Li2GaRhO4 (space group P2/m) | SevenNet-0 (machine-learned potential) | mean atomic volume: 9.5 Å³ per atom
As2SSe2 (space group C2/m) | r²SCAN+rVV10+SOC | mean atomic volume: 22.1 Å³ per atom
PbSi7C8 (space group P-4m2) | r²SCAN+rVV10 | mean atomic volume: 11.1 Å³ per atom
ScAl3N4 (space group Amm2) | PET-MAD-S 1.6 (machine-learned potential) | mean atomic volume: 11.4 Å³ per atom
Ba8Ni3Pt (space group R-3m) | HISS | mean atomic volume: 44.9 Å³ per atom
AgBiOSe (space group P4/nmm) | HSE06+D3(BJ) | mean atomic volume: 18.0 Å³ per atom
TiTeSe2S2 (space group P-1), +1.2% biaxial strain parallel to (100) | HSE06+D3(BJ) | mean atomic volume: 22.4 Å³ per atom
Fe5Ga (space group Cmmm), +1.6% biaxial strain in the (001) plane | r2SCAN meta-GGA | mean atomic volume: 12.2 Å³ per atom
BaLa2Ga3 (space group P4/mmm) | HSE06 hybrid DFT | mean atomic volume: 29.1 Å³ per atom
HfTaZn2 (space group P4/mmm) | OFR2 | mean atomic volume: 16.4 Å³ per atom
Na2LiAg2AuC6 (space group C2) | DFT-LDA | mean atomic volume: 17.7 Å³ per atom
BeZnS2 (space group Pmn21) | r2SCAN meta-GGA | mean atomic volume: 16.8 Å³ per atom
CuAuSn8 (space group C222) | HISS | mean atomic volume: 24.3 Å³ per atom
Rb2ZnCl2Br2 (space group I4/mmm) | r²SCAN+rVV10 | mean atomic volume: 29.3 Å³ per atom
K3RbAg2Bi2 (space group Pm) | r2SCAN meta-GGA | mean atomic volume: 36.8 Å³ per atom
PbTaNbO6 (space group Cm) | DFT-LDA | mean atomic volume: 14.3 Å³ per atom
Lu4Pt4AlGa (space group C2/m) | HISS | mean atomic volume: 19.9 Å³ per atom
Ga5Al2P3Sb4 (space group R3m), pressurized to 6 GPa | GAM | mean atomic volume: 24.1 Å³ per atom
Bi2OS2 (space group P4/nmm) | DFT-LDA | mean atomic volume: 21.1 Å³ per atom
ZnCdS2 (space group P-4m2) | AM05 | mean atomic volume: 22.3 Å³ per atom
HfS2 (hafnium(IV) sulfide) (space group R-3m), -1% strain applied along the [0001] axis | rev-vdW-DF2 | mean atomic volume: 22.5 Å³ per atom
CaAg2Ge2 (space group I4/mmm), +1% strain applied along the [110] axis | r2SCAN meta-GGA | mean atomic volume: 20.4 Å³ per atom [experimental value: unstrained CaAg2Ge2 (I4/mmm): volume = 20.49 Å³/atom (diffraction)]
Ti2Mo2Se5Te3 (space group P3m1), +3% biaxial strain in the (0001) plane | vdW-DF3-opt1 | mean atomic volume: 23.6 Å³ per atom
TaN (space group P-62m), -1.6% biaxial strain in the (0001) plane | HISS+SOC | mean atomic volume: 10.9 Å³ per atom [experimental value: unstrained TaN (P-62m): volume = 11.34 Å³/atom (diffraction)]